When Rh2VTe6 in C2/m, no. 12 is calculated with r²SCAN+rVV10, the volume per atom is 25.7 A^3/atom.
We ran r²SCAN+U on CaLa3Mn4O12 in Pm, no. 6 and found that its volume per atom is 11.7 A^3/atom.
We ran r²SCAN on ThIrBC in P4/nmm, no. 129 and found that its volume per atom is 14.4 A^3/atom.
When FeRhPd6 in P4/mmm, no. 123 is calculated with r²SCAN, the volume per atom is 14.6 A^3/atom.
We ran r²SCAN+U on Fe3O2(O2)3 in R-3m, no. 166 and found that its volume per atom is 10.8 A^3/atom.
When MnAg5Au6 in Immm, no. 71 is calculated with r²SCAN, the volume per atom is 17.2 A^3/atom.
We ran r²SCAN+U+rVV10 on KPbVCl6 in P312 and found that its volume per atom is 29.3 A^3/atom.
We ran r²SCAN+U on U2Ta6O19 in Cmcm, no. 63 and found that its volume per atom is 12.8 A^3/atom. In the lab, U2Ta6O19 (P63/mcm) shows a volume of 12.51 Å³/atom (diffraction).
We ran r²SCAN+U on NaCoInF6 in P-31c and found that its volume per atom is 13.6 A^3/atom.
When Na4CoIr3S8 in R-3m, no. 166 is calculated with r²SCAN, the volume per atom is 17.4 A^3/atom.
We ran r²SCAN+U on CuCr2PuO8 in Cmmm, no. 65 and found that its volume per atom is 10.9 A^3/atom.
We ran r²SCAN+U on LiInCr4O8 in F-43m and found that its volume per atom is 10.7 A^3/atom.